Calculated properties

r2SCAN gives CaAu [Pnma] a volume per atom of 25.1 Å3/atom. r2SCAN gives SiAt4O12 [P-1] a volume per atom of 14.1 Å3/atom. r2SCAN gives La4CuGe8 [Pmm2] a volume per atom of 23.5 Å3/atom. r²SCAN+rVV10 gives C6H4ClCu2N5 [Cc] a volume per atom of 10.7 Å3/atom. As measured, it has a volume of 11.31 Å³/atom (298 K, diffraction). r2SCAN predicts that Co4NiIn5 [P4/mmm] has a volume per atom of 15.2 Å3/atom. r2SCAN gives HfTiSnC [P-6m2] a volume per atom of 16.1 Å3/atom. r2SCAN predicts that Pb5(PO4)3I [P6_3/m] has a volume per atom of 16.1 Å3/atom. Measurements on it find a volume of 15.16 Å³/atom (diffraction). r2SCAN gives Th2Co2Au [Cmmm] a volume per atom of 20.1 Å3/atom. r2SCAN predicts that AgGa(SeO4)2 [C2/m] has a volume per atom of 13.3 Å3/atom. r²SCAN+U predicts that corundum-type Co2O3 has a volume per atom of 8.5 Å3/atom. r2SCAN gives Ba3Am2O7 [I4/mmm] a volume per atom of 17.9 Å3/atom. r2SCAN predicts that monoclinic CuF2 [P2_1/c] has a volume per atom of 11.5 Å3/atom. When it is measured, the volume is 11.57 Å³/atom (diffraction). r²SCAN+rVV10 predicts that Rb3PrEr2S6 [C2/m] has a volume per atom of 27.4 Å3/atom. r²SCAN+rVV10 gives Cs2Ti2S9 [R3] a volume per atom of 26.9 Å3/atom. Experiment gives Cs2Ti2S9 (R3) a volume of 26.77 Å³/atom (153 K, diffraction). r2SCAN gives Y8Ge5Sb [I-4] a volume per atom of 25.3 Å3/atom. r²SCAN+U gives Tl5Pu3O12 [P-62m] a volume per atom of 18.4 Å3/atom. r2SCAN predicts that Ag2Se2O7 [P2_1/c] has a volume per atom of 15.1 Å3/atom. r2SCAN predicts that LaCo9Si4 [I4/mcm] has a volume per atom of 12.4 Å3/atom. r2SCAN gives LiCa2AlSi2 [Ibam] a volume per atom of 21.2 Å3/atom. r2SCAN gives LaFeAl5 [P4/mmm] a volume per atom of 19.0 Å3/atom. r2SCAN gives Ce3WN6 [Cmc2_1] a volume per atom of 15.0 Å3/atom. r2SCAN gives YAgZn4 [F-43m] a volume per atom of 17.1 Å3/atom. r²SCAN+rVV10 gives LiSrTeI [R-3m] a volume per atom of 34.7 Å3/atom. r2SCAN predicts that Ba3In2OsO9 [Immm] has a volume per atom of 14.4 Å3/atom.